Computed values

Calculations on Sc3Ir2Cu (P4/mmm) with GGA-PBEsol (remark: doubtful) yield a mean density of states in a window of roughly ±0.2 eV centred on E_F of 0.476 states/eV per atom.
With GGA-PBEsol, we obtain for TaZrB4 (P6/mmm) a mean density of states in a window of roughly ±0.2 eV centred on E_F of 0.217 states/eV per atom, a G_VRH of 232.9 GPa, a Hill-averaged Young's modulus of 548.5 GPa, an elastic tensor component C11 of 603.5 GPa, an elastic tensor component C12 of 105.0 GPa and an elastic tensor component C13 of 166.4 GPa.
Calculations on Sc2Si3 (Imm2) with optB88-vdW yield a volume per atom of 18.3 Å3/atom.
Calculations on Ge2SSe (I4_1/amd) with optB88-vdW yield a ΔE_f of -0.34 eV atom⁻¹.
Calculations on RbAgPbF6 (P312) with optB88-vdW (remark: doubtful: it relaxed to a cell whose proportions differ from the given one's by over 8%) yield a ΔE_f of -2.09 eV atom⁻¹.
Calculations on Y2TaNbSe8 (C2) with GGA-PBEsol yield a bulk modulus of 68 GPa.
Calculations on Ni5Sn (R32) with GGA-PBEsol yield a mean density of states in a window of roughly ±0.2 eV centred on E_F of 1.327 states/eV per atom, a G_VRH of 70.72 GPa, a Hill-averaged Young's modulus of 190.0 GPa, an elastic tensor component C11 of 309.9 GPa, an elastic tensor component C12 of 169.2 GPa and an elastic tensor component C13 of 130.1 GPa.
With optB88-vdW, we obtain for Ti2Sn (I4/mmm) a wavenumber of the lowest-lying optical phonon at the Brillouin zone centre (negative if imaginary) of 184.0 cm⁻¹.
With PET-MAD-S 1.6 (machine-learned potential), we obtain for SrTaIr2Al (I-4m2) (remark: without LO-TO splitting) a highest phonon wavenumber at q = 0 (without LO–TO splitting) of 308 cm⁻¹.
Calculations on HgAlTlSnBr4 (Cm) with GGA-PBEsol yield a ΔE_f of -0.63 eV atom⁻¹.
Calculations on HfZr2CN2 (Immm) with r2SCAN+SOC yield a volume per atom of 12.2 Å3/atom.
Calculations on VW (P2_1/m) with GGA-PBEsol yield a volume per atom of 14.3 Å3/atom.
Calculations on Hf2ZrVN4 (P4mm) (same cell size and shape as Hf2ZrTiN4) with v2-sregTM yield a magnetization M of 0.25 μ_B/atom.
With evGW0@r2SCAN, we obtain for PbZn3Se2Te2 (Amm2) a theoretical band gap E_g of 1.65 eV.
Experiment gives NiGe (Pnma) a resistivity of 13.5 μΩ cm (film, 73 nm, 295 K). With GGA-PBEsol, we obtain for NiGe (P2_13) (remark: doubtful) an electrical resistivity at 300 K of 50.0 μΩ-cm.
Measurements on TiIr3 (Pm-3m) find a volume of 14.36 Å³/atom (diffraction). With PET-OMAD-S (machine-learned potential), we obtain for TiIr3 (R-3m) a volume per atom of 14.1 Å3/atom.
Calculations on InO (I4/mmm) (+2% biaxial strain in the (001) plane, other dimensions held) with GGA-PBEsol yield a theoretical minimum direct energy gap of 0.193 eV.
With HLE17, we obtain for NaAsSe3 (C2/m) (remark: doubtful) an effective mass of electrons of 0.95 m0.
With GGA-PBEsol, we obtain for LaBiO4 (I41/a) (remark: doubtful) a relative permittivity ε_r (electronic contribution, averaged over directions) of 5.937 and a n_avg (long-wavelength limit, mean over directions) of 2.437.
Calculations on Zr3S3Se2Te (P3m1) with r2SCAN+rVV10 yield a mean density of states in a window of roughly ±0.2 eV centred on E_F of 0.192 states/eV per atom.
With SevenNet-l3i5+D3(BJ) (machine-learned potential), we obtain for YZn3InO6 (R3m) a ΔE_f of -1.83 eV atom⁻¹.
Calculations on B4NP2Sb (P3m1) with PET-OMat-S (machine-learned potential) yield a ΔE_f of 0.16 eV atom⁻¹.
Calculations on GaB3As3Bi (P3m1) with r²SCAN yield a ΔE_f of 0.22 eV atom⁻¹.
With DFT-LDA, we obtain for Be4SeO3 (P-43m) (remark: doubtful) a harmonic mean of the directional hole effective masses of 0.740 m0.
With PET-OMat-S (machine-learned potential), we obtain for LiZrIrPb (F-43m) a ΔE_f of -0.50 eV atom⁻¹.
Calculations on GaAl3SbAs3 (P3m1) with PET-OMAD-S (machine-learned potential) yield a wavenumber of the lowest-lying optical phonon at the Brillouin zone centre (negative if imaginary) of 46.14 cm⁻¹.
Calculations on ScAgSi (P-6m2) with GGA-PBEsol yield an elastic-constant Debye temperature T_D of 418.7 K.
With DFT-LDA, we obtain for Cu2CaGeTe4 (I-42m) (under biaxial strain of -1.6% in the (100) plane) a volume per atom of 28.8 Å3/atom.
Calculations on Hf2S3Te (Pm) with HSE06+D3(BJ) yield a theoretical band gap E_g of 0.30 eV.
Calculations on Te2Se (P6_3mc) (under an applied pressure of 1.5 GPa) with rVV10 (remark: without LO-TO splitting) yield a highest phonon wavenumber at q = 0 (without LO–TO splitting) of 184 cm⁻¹.
In the lab, NaNbO2 (P63/mmc) shows a volume of 11.01 Å³/atom (diffraction). With PET-MAD-S 1.6 (machine-learned potential), we obtain for NaNbO2 (P6_3/mmc) a volume per atom of 10.9 Å3/atom.
When unstrained CaSnO3 (perovskite type, Pnma) is measured, the density is 5.572 g/cm³ (X-ray cell volume). Calculations on post-perovskite CaSnO3 (+1% axial strain in the [100] direction) with r²SCAN yield a unit cell dimension a of 3.155 Å, a b-axis lattice constant of 10.32 Å, a lattice parameter c of 7.529 Å, a crystallographic density D_x of 5.600 g/cc, an average distance from each atom to its closest neighbor of 2.127 Å and a shortest Sn–neighbor distance in the first coordination shell of 2.048 Å.